First-principles data

Q: What does r2SCAN+rVV10 give for LaLuS2 (space group R-3m)?
A: The density of states within about 0.2 eV of the Fermi level is 0.419 states/eV per atom, the mean Fermi velocity is 6.390 10⁵ m/s, the Drude plasma energy (mean over directions) is 5.135 eV, the Drude plasma energy (in the basal plane) is 5.255 eV, the Drude plasma energy (along c) is 4.887 eV and the resistivity times mean free path, ρλ (mean over directions) is 14.91 10⁻¹⁶ Ω m².

Task: estimate the LDA result for ScCo3B2 (space group P6/mmm).
Answer: density of states within about 0.2 eV of the Fermi level 0.486 states/eV per atom

Q: What does PBEsol+SOC give for TiZr2V (space group No. 216)?
A: The density of states within about 0.2 eV of the Fermi level is 1.729 states/eV per atom, the largest spin moment on one atom is 1.769 μB and the largest orbital moment on one atom, in size is 0.034 μB.

Task: estimate the r2SCAN result for Sc2RuPd (space group No. 225).
Answer: density of states within about 0.2 eV of the Fermi level 0.348 states/eV per atom, mean Fermi velocity 5.090 10⁵ m/s, Drude plasma energy (mean over directions) 4.202 eV and resistivity times mean free path, ρλ (mean over directions) 17.53 10⁻¹⁶ Ω m²

Task: estimate the PBEsol result for BaMg4Sn2Si (space group No. 123) (constrained to the BaMg4Ge2Si lattice).
Answer: density of states within about 0.2 eV of the Fermi level 0.254 states/eV per atom

Task: estimate the LDA result for cubic ZrC (uniaxial ε_[111] = +2%, ε⊥ = 0).
Answer: density of states within about 0.2 eV of the Fermi level 0.158 states/eV per atom and mean Fermi velocity 5.298 10⁵ m/s

Task: estimate the PBEsol result for MgWRh2 (space group No. 123).
Answer: density of states within about 0.2 eV of the Fermi level 0.625 states/eV per atom, mean Fermi velocity 5.244 10⁵ m/s, shear modulus (Hill average) 102.7 GPa, Young's modulus (Hill average) 258.7 GPa, elastic constant C11 367.2 GPa and elastic constant C12 88.60 GPa

Q: What does PBEsol give for Hf2CoPtGe2 (space group No. 156)?
A: The density of states within about 0.2 eV of the Fermi level is 0.484 states/eV per atom, the shear modulus (Hill average) is 67.48 GPa, the Young's modulus (Hill average) is 178.5 GPa, the elastic constant C11 is 269.3 GPa, the elastic constant C12 is 167.9 GPa and the elastic constant C13 is 111.6 GPa.

Q: What does HSEsol give for Ta5Fe (space group No. 123) (+2.4% equibiaxial strain in (100))?
A: The density of states within about 0.2 eV of the Fermi level is 0.761 states/eV per atom, the spin polarisation near the Fermi level is 14.87 %, the largest spin moment on one atom is 2.444 μB, the energy relative to the unstrained cell is 15.53 meV/atom and the mean in-plane stress, positive in tension is 5.459 GPa.

Q: What does optB88-vdW give for Ag3Al (space group No. 25) (constrained to the Ag3In lattice) (remark: doubtful: it relaxed to a cell whose proportions differ from the given one's by over 8%)?
A: The density of states within about 0.2 eV of the Fermi level is 0.339 states/eV per atom and the mean Fermi velocity is 8.948 10⁵ m/s.

Q: What does SCAN give for SrAgPt2Sn (space group No. 119) (constrained to the SrMgPt2Sn lattice)?
A: The density of states within about 0.2 eV of the Fermi level is 0.458 states/eV per atom.

Task: estimate the PBEsol+SOC result for NiGeN2 (space group P63/mmc).
Answer: density of states within about 0.2 eV of the Fermi level 0.314 states/eV per atom

Task: estimate the WC result for Zr4CO3 (space group P2/m).
Answer: density of states within about 0.2 eV of the Fermi level 0.330 states/eV per atom

Task: estimate the LDA result for Zr2Se (space group No. 194) (+0.5% equibiaxial strain in (11-20)).
Answer: density of states within about 0.2 eV of the Fermi level 0.524 states/eV per atom, energy relative to the unstrained cell 0.746 meV/atom and mean in-plane stress, positive in tension 1.089 GPa

Q: What does r2SCAN give for BaTi2N3 (space group No. 71) (constrained to the CaTi2N3 lattice)?
A: The density of states within about 0.2 eV of the Fermi level is 0.276 states/eV per atom, the Drude plasma energy (mean over directions) is 3.236 eV and the resistivity times mean free path, ρλ (mean over directions) is 20.38 10⁻¹⁶ Ω m².

Q: What does r2SCAN-L give for HfAl5 (space group No. 65) (+1% [001] uniaxial strain)?
A: The density of states within about 0.2 eV of the Fermi level is 0.546 states/eV per atom, the energy relative to the unstrained cell is 0.260 meV/atom and the uniaxial stress, positive in tension is 0.713 GPa.

Q: What does HSE12 give for RhCu7 (space group P4/mmm)?
A: The density of states within about 0.2 eV of the Fermi level is 0.252 states/eV per atom.

Task: estimate the optPBE-vdW result for Sc3AlSi2 (space group No. 71) (sheared by +3.38% between the [100] and [010] axes).
Answer: density of states within about 0.2 eV of the Fermi level 0.614 states/eV per atom, energy relative to the unstrained cell 6.550 meV/atom and shear stress 3.273 GPa

Task: estimate the AM05 result for CGe (space group No. 25) (remark: doubtful).
Answer: density of states within about 0.2 eV of the Fermi level 0.090 states/eV per atom

Q: What does r2SCAN give for TiAg2 (space group No. 129)?
A: The density of states within about 0.2 eV of the Fermi level is 0.515 states/eV per atom, the Drude plasma energy (mean over directions) is 4.900 eV, the Drude plasma energy (in the basal plane) is 4.885 eV, the Drude plasma energy (along c) is 4.928 eV, the resistivity times mean free path, ρλ (mean over directions) is 12.62 10⁻¹⁶ Ω m² and the resistivity times mean free path, ρλ (in the basal plane) is 14.42 10⁻¹⁶ Ω m².

Q: What does optB88-vdW give for Cu2PbSe2Te (space group Imm2)?
A: The density of states within about 0.2 eV of the Fermi level is 0.759 states/eV per atom.

Q: What does LDA give for Zr2CuAs4 (space group No. 115) (-1.5% equibiaxial strain in (001))?
A: The density of states within about 0.2 eV of the Fermi level is 0.248 states/eV per atom, the energy relative to the unstrained cell is 4.704 meV/atom and the mean in-plane stress, positive in tension is -2.791 GPa.

Task: estimate the v2-sregTM result for ScTiPt2 (space group P4/mmm).
Answer: density of states within about 0.2 eV of the Fermi level 0.943 states/eV per atom and mean Fermi velocity 3.770 10⁵ m/s

Task: estimate the HISS result for Cu2AgB (space group No. 160) (remark: doubtful: the k-mesh, or the interpolation on it, may be too coarse).
Answer: density of states within about 0.2 eV of the Fermi level 0.274 states/eV per atom and mean Fermi velocity 5.432 10⁵ m/s

Task: estimate the HISS+SOC result for rock-salt HfN (space group No. 225) (-1.2% [111] uniaxial strain).
Answer: density of states within about 0.2 eV of the Fermi level 0.244 states/eV per atom, mean Fermi velocity 12.89 10⁵ m/s, energy relative to the unstrained cell 1.860 meV/atom and uniaxial stress, positive in tension -4.454 GPa

Task: estimate the PBEsol result for Au (space group Fm-3m).
Answer: density of states within about 0.2 eV of the Fermi level 0.284 states/eV per atom, mean Fermi velocity 13.36 10⁵ m/s, shear modulus (Hill average) 23.87 GPa, Young's modulus (Hill average) 68.51 GPa, elastic constant C11 192.8 GPa and elastic constant C12 166.1 GPa
In experiments on it, the shear modulus is 28 GPa (hard), the Young's modulus is 78.5 GPa (fcc, hard-drawn metal), the C11 is 186 GPa (single crystal, 298 K, adiabatic) and the C12 is 163 GPa (single crystal, 300 K).

Task: estimate the TPSS result for Ca2AuIn (space group P4/mmm).
Answer: density of states within about 0.2 eV of the Fermi level 0.591 states/eV per atom

Q: What does r2SCAN+D3(BJ)-ATM+SOC give for ZrIrCu (space group No. 63) (under 15 GPa)?
A: The density of states within about 0.2 eV of the Fermi level is 0.517 states/eV per atom.

Task: estimate the r2SCAN result for Zr2Cr3Ir (space group No. 166).
Answer: density of states within about 0.2 eV of the Fermi level 0.951 states/eV per atom

Task: estimate the HSE06 result for Cu2Si (space group P-62m).
Answer: density of states within about 0.2 eV of the Fermi level 0.177 states/eV per atom

Q: What does HSE06 give for Si3C (space group P3m1) (at 15 GPa)?
A: The density of states within about 0.2 eV of the Fermi level is 0.236 states/eV per atom and the mean Fermi velocity is 7.063 10⁵ m/s.

Q: What does r2SCAN-L give for HfGe (space group No. 194) (initial structure: wurtzite)?
A: The density of states within about 0.2 eV of the Fermi level is 0.168 states/eV per atom and the energy relative to the Fm-3m structure is 336.9 meV/atom.